First-principles data

ordered Ge₀.₂₅Si₀.₇₅O₂ (C2), -0.8% uniaxial strain along [100] | HSE06@PBE | computed E_g^dir: 6.557 eV
Ga4PAs2Sb (R3m) | r2SCAN (remark: doubtful: it includes the strain energy of another functional's geometry) | enthalpy of formation: -0.37 eV atom⁻¹
MgZn2Te3 (Imm2), +1% biaxial strain in the (001) plane | r2SCAN | longest Mg–X distance (X = first-shell neighbor): 2.806 Å | lattice strain perpendicular to the (001) planes: -1.167 %
Eu₃Co₅Ni₃Zn₄ (P6₃mc) | PBE+U | V/N: 16.4 Å³/atom
HfTa4C5 (Immm), +0.5% uniaxial strain along [001] | r2SCAN | longest C–X distance (X = first-shell neighbor): 2.279 Å | average transverse strain: -0.116 %
Mg₃TiNi₂ (Fd3̄m) | PBE | net spin moment: 0.00 μB per atom
CuGaSiO4 (Cc), -1% biaxial strain in the (001) plane | r2SCAN | m_e*: 1.05 m_e
VTaCSi (R3m), +2% uniaxial strain along [0001] | PBE | average transverse strain: -0.692 %
CO₂ (P6₂22) | GW (G₀W₀@PBEsol) | computed E_g^dir: 9.390 eV
gamma′-Fe₂Ni₂N | PBE | net spin moment: 1.26 μB per atom
ordered CoNiSi₀.₅Ge₁.₅ (Pm), +1.6% biaxial strain in the (001) plane, other dimensions held | LDA | D(E) averaged from about 0.2 eV below to about 0.2 eV above E_F: 0.380 states/eV per atom | elastic strain energy: 8.305 meV/atom | mean in-plane stress σ_∥ (positive = tensile): 6.384 GPa
ordered Mg₀.₂₅Cd₀.₂₅Zn₀.₅S (Pm), on the lattice of MgCdZn2Se4 | PBE0 | computed E_g^dir: 3.142 eV
LiLa₃In₄ (I4mm) | SevenNet-0 (machine-learned potential) | C44: 8.41 GPa
MgCd₂Se₂Te (P3m1) | HSE06@PBE | computed band-gap energy: 1.39 eV
AlBN2 (Cm), +1.6% biaxial strain in the (100) plane | HSE06@PBE | computed E_g^dir: 4.595 eV
Fe₇PtPd₆ (P4/mmm) | PBE (remark: doubtful: it includes the strain energy of another functional's geometry) | enthalpy of formation: -0.06 eV atom⁻¹
R8 Si, +0.5% biaxial strain in the (0001) plane | SCC-DFTB (tight binding) (remark: without LO-TO splitting) | highest phonon wavenumber at q = 0 (without LO–TO splitting): 480 cm^-1; vs lab value: unstrained Si (diamond cubic, Fd-3m): highest zone-centre phonon 520 cm⁻¹ (single crystal, micro-Raman)
ordered GeS₀.₅Se₀.₅ (Pmc2₁), +1.5% biaxial strain in the (001) plane | PBE0@PBE | computed band-gap energy: 2.29 eV; vs lab value: unstrained GeS0.5Se0.5 (alloy, Pnma): band gap 1.38 eV (polarised absorption and photoreflectance)
MoSSe, atomically thin sheet, +2% biaxial strain in its plane | SevenNet-0 (machine-learned potential) (remark: without LO-TO splitting) | highest phonon wavenumber at q = 0 (without LO–TO splitting): 412 cm^-1
TiCu (Amm2), -3% uniaxial strain along [100], other dimensions held | revTPSS | computed band-gap energy: 0.00 eV
Y₂ZrO₅ (Pnma), +1% uniaxial strain along [001] | PBEsol | V/N: 14.1 Å³/atom
ThGeSe (I4/mmm), +1.2% uniaxial strain along [100] | PBEsol | elastic strain energy: 1.262 meV/atom | uniaxial tensile stress (negative in compression): 1.488 GPa
Ti2PtNiSi4 (Pm) | PBE | D(E) averaged from about 0.2 eV below to about 0.2 eV above E_F: 0.313 states/eV per atom
IrAg (Cmmm) | LAK | D(E) averaged from about 0.2 eV below to about 0.2 eV above E_F: 0.915 states/eV per atom | Fermi velocity averaged over the Fermi surface: 4.236 10⁵ m/s